Simulation summary

| crystal | space group | case | method | remark | result | experiment |
|---|---|---|---|---|---|---|
| SiO2 | P6322, hexagonal | Al_Si, sublattice concentration 1/12 | DFT (PBEsol) | - | lattice constant a 5.114 Å; lattice constant c 8.633 Å; mean distance from the doped site to its 4 nearest neighbours 1.737 Å; change in volume per atom 2.546 % | - |
| MgZn3O4 | Pm, monoclinic | N_O (site 4 of 4), 6.25% N doping | DFT (PBE) | - | lattice constant a 5.271 Å; lattice constant b 3.306 Å; lattice constant c 5.659 Å; mean distance from the doped site to its 4 nearest neighbours 1.997 Å; change in volume per atom 0.270 % | - |
| Ag3Al4 | I4/mmm, tetragonal | - | r2SCAN meta-GGA | - | lattice constant a 2.856 Å; lattice constant c 28.19 Å | - |
| CaC2-type BaO2 | - | Lu_Ba, sublattice concentration 1/8 | DFT (PBEsol) | - | lattice constant a 3.780 Å; lattice constant c 6.623 Å; mean distance from the doped site to its 10 nearest neighbours 2.525 Å; change in volume per atom -1.579 % | - |
| NbSiC2 | R3m, rhombohedral | - | DFT (PBE) | - | lattice constant a 3.207 Å; lattice constant c 16.71 Å | - |
| TiTaNbC3 | P3m1, trigonal | P_C (next to 3 Ta and 3 Ti), 8.33% P doping | DFT (PBEsol) | - | lattice constant a 3.156 Å; lattice constant c 7.686 Å; mean distance from the doped site to its 6 nearest neighbours 2.368 Å; change in volume per atom 3.773 % | - |
| rocksalt LaAs | Fm-3m, cubic | - | DFT (PBE) | - | lattice constant a 6.195 Å | a = 6.13 Å (NaCl type (B1)) |
| Cd2HgSeTe2 | Imm2, orthorhombic | - | DFT (PBE) | - | lattice constant a 4.583 Å; lattice constant b 4.604 Å; lattice constant c 19.50 Å | - |
| YC2 | Immm, orthorhombic | Ti_Y, +1% biaxial strain in the (100) plane, 1/8 doping | DFT (PBE) | - | lattice constant a 3.580 Å; lattice constant b 3.714 Å; lattice constant c 6.253 Å; mean distance from the doped site to its 10 nearest neighbours 2.516 Å; change in volume per atom -2.059 % | - |
| HfZr3CN3 | P3m1, trigonal | - | r2SCAN meta-GGA | - | lattice constant a 3.196 Å; lattice constant c 11.02 Å | - |
| As2SeS2 | - | two-dimensional crystal | DFT (PBE) | doubtful | lattice constant a 4.615 Å | - |
| BaSi2 | P6/mmm, hexagonal | Ge_Si, sublattice concentration 1/24 | DFT (PBEsol) | doubtful: the cells may differ in a second way, such as a distortion that only some of them made, so their differences needn't come from the stated change | lattice constant a 4.109 Å; lattice constant c 5.026 Å; change in volume per atom 0.705 % | - |
| Ga2NP | P3m1, trigonal | Ge_P, sublattice concentration 1/9 | DFT (PBEsol) | - | lattice constant a 3.490 Å; lattice constant c 5.907 Å; mean distance from the doped site to its 4 nearest neighbours 2.347 Å; change in volume per atom 0.396 % | - |
| PdNiGeSi | Pmn21, orthorhombic | - | DFT (PBE) | - | lattice constant a 3.343 Å; lattice constant b 5.724 Å; lattice constant c 6.042 Å; density 7.636 g/cm³; mean distance to the nearest neighbour 2.407 Å; shortest distance between two atoms 2.357 Å | - |
| GaAlSb2 | Cm, monoclinic | - | DFT (PBE) | - | lattice constant a 6.264 Å; lattice constant b 5.600 Å; lattice constant c 6.287 Å; density 5.908 g/cm³; mean distance to the nearest neighbour 2.835 Å; β of the conventional cell 119.9 ° | - |
| TiSnS4 | P2/m, monoclinic | Hf_Ti, sublattice concentration 1/4 | PBE+D3(BJ) | - | lattice constant a 5.654 Å; lattice constant b 3.548 Å; lattice constant c 6.281 Å; mean distance from the doped site to its 6 nearest neighbours 2.552 Å; change in volume per atom 2.565 % | - |
| InB2AlP4 | Amm2, orthorhombic | Si_Al (site 1 of 2), sublattice concentration 1/4 | r2SCAN meta-GGA | - | lattice constant a 3.531 Å; lattice constant b 7.157 Å; lattice constant c 21.18 Å; mean distance from the doped site to its 4 nearest neighbours 2.276 Å; change in volume per atom -0.785 % | - |
| hexagonal-diamond Ge | - | - | r2SCAN meta-GGA | - | lattice constant a 3.996 Å; lattice constant c 6.601 Å; density 5.286 g/cm³; mean distance to the nearest neighbour 2.452 Å; mean distance from Ge to its 4 nearest neighbours 2.456 Å | Ge (P63/mmc): a = 3.986, c = 6.577 Å (nanostructure, synchrotron X-ray diffraction); Ge (diamond, Fd-3m): density 5.36 g/cm³ (293 K) |
| C49 TiSi2 | Cmcm, orthorhombic | W_Ti, 10% W doping | DFT (PBEsol) | - | lattice constant a 3.504 Å; lattice constant b 13.33 Å; lattice constant c 3.565 Å; mean distance from the doped site to its 10 nearest neighbours 2.657 Å; change in volume per atom -0.277 % | - |
| Ba3P4 | Fdd2 | - | r2SCAN meta-GGA | - | lattice constant a 14.94 Å; lattice constant b 18.33 Å; lattice constant c 6.216 Å; density 4.183 g/cm³; mean distance to the nearest neighbour 2.653 Å; shortest distance between two atoms 2.230 Å | a = 14.851, b = 18.236, c = 6.15 Å (diffraction, on the paper's own axes) |
| NaFe4Sb12 | Im-3, cubic | - | DFT (PBEsol) | - | lattice constant a 9.074 Å | a = 9.176 Å (skutterudite) |
| Cd3SeTe2 | Imm2, orthorhombic | - | r2SCAN meta-GGA | - | lattice constant a 4.544 Å; lattice constant b 13.63 Å; lattice constant c 6.399 Å; density 5.627 g/cm³; mean distance to the nearest neighbour 2.723 Å; shortest distance between two atoms 2.663 Å | - |
| CaPbF4 | R-3m, rhombohedral | In_Pb, biaxially strained by -1% in the (0001) plane ({111} in cubic notation), substituted fraction 1/4 | DFT (PBEsol) | - | lattice constant a 3.971 Å; lattice constant c 19.62 Å; mean distance from the doped site to its 8 nearest neighbours 2.435 Å; change in volume per atom -1.150 % | - |
| Ta6NiZn | Pm-3 | Mg substituting for Zn, 1 in 4 | DFT (PBEsol) | - | lattice constant a 5.091 Å; mean distance from the doped site to its 12 nearest neighbours 2.890 Å; change in volume per atom 0.787 % | - |
| LiCaAlF6 | P312, trigonal | - | DFT (PBEsol) | - | lattice constant a 4.997 Å; lattice constant c 4.826 Å; density 2.992 g/cm³; mean distance to the nearest neighbour 1.888 Å; shortest distance between two atoms 1.817 Å | LiCaAlF6 (trigonal, P-31c): density 2.99 g/cm³ (300 K) |
| ScAl3N4 | P3m1, trigonal | - | r2SCAN meta-GGA | - | lattice constant a 3.195 Å; lattice constant c 10.28 Å; density 3.322 g/cm³; mean distance to the nearest neighbour 1.912 Å; shortest distance between two atoms 1.882 Å | - |
| Sr4As2O | I4/mmm, tetragonal | Ge_As, sublattice concentration 1/10 | r2SCAN meta-GGA | - | lattice constant a 4.873 Å; lattice constant c 16.32 Å; mean distance from the doped site to its 9 nearest neighbours 3.396 Å; change in volume per atom 0.445 % | - |
| Li2MgSi | P-43m, cubic | Zn_Li (site 1 of 3), sublattice concentration 1/16 | r2SCAN meta-GGA | - | lattice constant a 6.335 Å; mean distance from the doped site to its 8 nearest neighbours 2.600 Å; change in volume per atom 0.237 % | - |
| HfNbAlC | P-3m1, trigonal | - | DFT (PBE) | - | lattice constant a 3.199 Å; lattice constant c 14.14 Å | - |
| B2 CoAl | - | Ni_Co, 25% Ni doping | DFT (PBEsol) | - | lattice constant a 2.835 Å; mean distance from the doped site to its 8 nearest neighbours 2.455 Å; change in volume per atom 1.324 % | - |
| Si2CGe | Pmc21 | - | DFT (PBE) | - | lattice constant a 3.455 Å; lattice constant b 6.147 Å; lattice constant c 5.753 Å; density 3.827 g/cm³; mean distance to the nearest neighbour 2.046 Å; shortest distance between two atoms 1.922 Å | - |
| Mo | Im-3m, cubic | In_Mo, sublattice concentration 1/32 | r2SCAN meta-GGA | - | lattice constant a 3.163 Å; mean distance from the doped site to its 8 nearest neighbours 2.818 Å; change in volume per atom 0.785 % | - |